{"compound": "CaAuIn2", "space_group": "Cmcm", "system": "(010) surface, 10.8 Å film", "method": "vdW-DF-cx", "remark": "doubtful", "electronic DOS in a window of about ±0.2 eV centered on the Fermi energy [states/eV per atom]": 0.359}
{"compound": "Mn3RuS6", "space_group": "R-3, #148", "system": "point defect Zn_Mn (site 1 of 2), substitution level 1/9", "method": "HSE", "remark": "not the ground state", "electronic DOS in a window of about ±0.4 eV centered on the Fermi energy [states/eV per atom]": 0.270, "electron spin polarization in an energy window around EF [%]": 98.95, "cell spin magnetic moment [Bohr magnetons]": 28, "maximum local spin moment [Bohr magnetons]": 4.139}
{"compound": "Sn3TiS6Se2", "space_group": "P3m1, #156", "system": "point defect In_Sn (site 3 of 3), substitution level 1/12", "method": "LDA", "remark": "doubtful: the moment doesn't fit the electron count, so bands are partly filled on this k-mesh", "cell spin magnetic moment [Bohr magnetons]": 0.560, "maximum local spin moment [Bohr magnetons]": 0.091}
{"compound": "MoNbCN", "space_group": "P-6m2, #187", "system": "neutral point defect V_Mo, 32 atoms per supercell, pure elements as reference", "method": "r²SCAN", "formation energy [eV]": 3.85}
{"compound": "stannite-type HgCu2GeS4", "system": "point defect Co_Hg, substitution level 1/4", "method": "r²SCAN+rVV10", "cell spin magnetic moment [Bohr magnetons]": 3, "maximum local spin moment [Bohr magnetons]": 2.351}
{"compound": "titanium digermanide", "space_group": "P6_222, #180", "method": "HSE", "remark": "doubtful: it includes the strain energy of another functional's geometry", "ΔEf [eV atom⁻¹]": -0.42}
{"compound": "Ga3AlP3Sb", "space_group": "R3m", "system": "neutral Sb vacancy, 32-atom cell", "method": "rSCAN", "remark": "doubtful", "cell spin magnetic moment [Bohr magnetons]": 1.065, "maximum local spin moment [Bohr magnetons]": 0.112}
{"compound": "Cu2NbZr3", "space_group": "P4/mmm, #123", "method": "rMS-RPBEl", "electronic DOS in a window of about ±0.2 eV centered on the Fermi energy [states/eV per atom]": 1.211}
{"compound": "CoCaLiH6(110) surface", "space_group": "F-43m, #216", "system": "film thickness 7.1 Å", "method": "GGA-PBEsol", "VBM depth below vacuum [eV]": 4.89}
{"compound": "PtIr3", "space_group": "P4/mmm, #123", "system": "point defect Pd_Pt, substitution level 1/8", "method": "GGA-PBEsol", "substitutional energy [eV]": 0.08}
{"compound": "AuLaSb", "space_group": "P6_3/mmc, #194", "system": "point defect Sn_Sb, substitution level 1/12", "method": "optB86b-vdW", "calculated E_LUMO − E_HOMO [eV]": 0.000}
{"compound": "AlGaN2(010) surface", "space_group": "Pna2_1, #33", "system": "film thickness 6.3 Å", "method": "HSE", "calculated minimum direct band gap [eV]": 3.546}
{"compound": "cubic SrTiO3", "space_group": "Pm-3m", "measured": "volume = 11.91 Å³/atom (diffraction)", "method": "LDA", "average volume per atom [Å3/atom]": 11.5}
{"compound": "CoScH3", "space_group": "Cmcm, #63", "system": "neutral point defect V_H (4-fold site), 40-atom host supercell", "method": "GGA-PBEsol", "remark": "doubtful: the average over energy may be far from the value at the Fermi level itself, and can even change the other way", "electronic DOS in a window of about ±0.4 eV centered on the Fermi energy [states/eV per atom]": 0.257}
{"compound": "AlGa6P3As4", "space_group": "Cm, #8", "system": "point defect Ti_Ga (site 3 of 6), substitution level 1/18", "method": "LDA", "remark": "doubtful: it includes the strain energy of another functional's geometry", "substitutional energy [eV]": 0.77}
{"compound": "cobalt sulfarsenide", "space_group": "Pmn2_1, #31", "measured": "CoAsS (Pca21): volume = 14.51 Å³/atom (diffraction)", "method": "GGA-PBEsol", "average volume per atom [Å3/atom]": 14.3}
{"compound": "Ag3PdLa4", "space_group": "P4/mmm, #123", "system": "point defect Pt_Ag (14-fold site), substitution level 1/12", "method": "SG4", "electronic DOS in a window of about ±0.4 eV centered on the Fermi energy [states/eV per atom]": 0.986}
{"compound": "CoNbGe(110) surface", "space_group": "F-43m, #216", "system": "film thickness 14.0 Å", "method": "GGA-PBEsol", "surface energy σ [J m-2]": 2.73}
{"compound": "CoNbAs", "space_group": "Pnma, #62", "system": "neutral point defect V_Nb, 24-atom host supercell", "method": "r²SCAN", "electronic DOS in a window of about ±0.4 eV centered on the Fermi energy [states/eV per atom]": 0.629}
{"compound": "Rh3MgB", "space_group": "Amm2, #38", "system": "neutral point defect B_i, 30-atom host supercell", "method": "r²SCAN", "largest displacement magnitude among host-lattice atoms [Å]": 0.293}
{"compound": "Pd4ZrHf2Si4", "space_group": "C2/m, #12", "system": "neutral point defect Si_i, 33 atoms per supercell, pure elements as reference", "method": "MACE-MPA-0 (machine-learned potential)", "formation energy [eV]": 2.55}
{"compound": "AuCuBa2O4", "space_group": "P4/mmm, #123", "system": "neutral point defect V_Cu, 32-atom host supercell", "method": "GGA-PBEsol", "remark": "doubtful", "cell spin magnetic moment [Bohr magnetons]": 3.647}
{"compound": "Ti4Ru", "space_group": "R-3m", "system": "(10-10) surface, 7.7 Å film", "method": "HSE03", "electronic DOS in a window of about ±0.2 eV centered on the Fermi energy [states/eV per atom]": 0.692}
{"compound": "Pd3Te2(010) surface", "space_group": "Ibam, #72", "system": "film thickness 16.4 Å", "method": "HSE12", "remark": "doubtful: it includes the strain energy of another functional's geometry", "surface energy σ [J m-2]": 0.38}
{"compound": "Cu3Ti5", "space_group": "Im-3m, #229", "method": "EAM (force field)", "Hill shear modulus [GPa]": 28.72, "aggregate Young's modulus Y (VRH) [GPa]": 79.05, "C11 [GPa]": 111.7, "C12 [GPa]": 103.9, "C44 [GPa]": 78.02, "highest Gamma-point phonon wavenumber of the calculated cell [1/cm]": 341.1}
{"compound": "Be4SeTe3", "space_group": "P-4m2, #115", "system": "point defect Bi_Te (site 1 of 2), substitution level 1/24", "method": "LDA", "calculated largest Eg near the Fermi energy [eV]": 1.522, "calculated E_LUMO − E_HOMO [eV]": 0.000}
{"compound": "Pd5Ba2B4", "space_group": "C2/m, #12", "system": "point defect Ga_B (9-fold site), substitution level 1/12", "method": "r²SCAN", "substitutional energy [eV]": 0.80}
{"compound": "Ni7RhPd2", "space_group": "C2", "method": "r²SCAN+rVV10", "remark": "doubtful: it includes the strain energy of another functional's geometry", "excess enthalpy over a mechanical mixture of Immm Rh4Pd and Immm Ni4Pd [meV atom⁻¹]": -7.751}
{"compound": "Fe6Pt5Ni", "space_group": "Immm", "system": "(001) surface, 11.2 Å film", "method": "r²SCAN", "⟨dNN⟩ [Å]": 2.596, "film thickness (nucleus to nucleus) [Å]": 9.550, "smallest interatomic separation [Å]": 2.553}
{"compound": "BiCuSeTe", "system": "sheet", "method": "GGA-PBEsol", "electron affinity (EA) [eV]": 4.64}
{"compound": "Sn2Cu3Pd3", "space_group": "Pmmm, #47", "method": "GGA-PBEsol", "average volume per atom [Å3/atom]": 14.8}
{"compound": "YHBrI", "system": "neutral H vacancy in a sheet, 36-atom cell", "method": "GGA-PBEsol", "remark": "doubtful: differences from other cells or methods may come from unequal k-meshes, smearings or other settings", "maximum local spin moment [Bohr magnetons]": 0.081}